First-principles data

crystal, space group, functional, shear modulus [GPa], tensile modulus [GPa], measured
KNbSe2, P63/mmc, r²SCAN+rVV10, 43, 106, -
TaOsSb3, P-4c2, DFT-r2SCAN, 59, 152, -
GaAlB2As4, I-4, DFT-r2SCAN, 74, 179, -
hexagonal TaB2, -, DFT-r2SCAN, 210, 516, "shear modulus = 228 GPa (powder), Young's modulus = 551 GPa"
MgFe2PtO6, R3, r²SCAN+U, 83, 217, -
GaSiAsSe, P-6m2, r²SCAN+D4, 22, 54, -
LiGaTiGeO6, P1, DFT-r2SCAN, 49, 128, -
LiNbRhTl, F-43m, DFT-r2SCAN, 56, 148, -